{"compound": "orthorhombic sodium phosphide Na₃P", "space_group": "Immm", "method": "PBE", "theoretical band gap E_g [eV]": 0.70}
{"compound": "trigonal GaAl₂P₂As", "space_group": "P3m1", "system": "Zn dopant on an Al site (next to 3 As and 1 P), substituted fraction x = 1/8", "method": "SevenNet-l3i5 (machine-learned potential)", "substitution energy [eV]": 0.72}
{"compound": "trigonal TaMoS₂Se₂", "space_group": "P3m1", "system": "Cl dopant on a S site (next to 3 Ta), substituted fraction x = 1/8", "method": "PBE+D3(BJ)", "electronic density of states near the Fermi level (within about 0.4 eV) [states/eV per atom]": 0.257}
{"compound": "ThCr2Si2", "space_group": "I4/mmm", "system": "neutral Th interstitial, 25-atom cell, from the pure elements", "method": "r2SCAN", "remark": "doubtful: it includes the strain energy of another functional's geometry", "defect formation enthalpy ΔH_f [eV]": 12.93}
{"compound": "Ge₂SSe", "system": "two-dimensional (2D) nanosheet", "method": "HSE06@PBE", "theoretical largest gap near E_F [eV]": 1.443, "theoretical energy gap between occupied and unoccupied states [eV]": 1.443}
{"compound": "MnP-type PdGe", "space_group": "Pnma", "method": "PBEsol", "a [Å]": 5.775, "unit-cell edge length b [Å]": 3.520, "unit-cell parameter c [Å]": 6.232, "mass density [g/cc]": 9.387, "mean nearest-neighbor separation [Å]": 2.489, "shortest interatomic distance [Å]": 2.489, "expt.": "a = 5.782, b = 3.481, c = 6.259 Å (on the paper's own axes)"}
{"compound": "rhombohedral lead cadmium telluride PbCdTe₂", "space_group": "R3m", "system": "two-dimensional (2D) nanosheet, 2L", "method": "PET-OMat-S+D3(BJ) (machine-learned potential)", "cleaving energy [J/m²]": 0.33}
{"compound": "rhombohedral indium aluminum oxide InAlO₃", "space_group": "R32", "method": "PBE0", "theoretical largest gap near E_F [eV]": 4.966, "theoretical energy gap between occupied and unoccupied states [eV]": 4.966}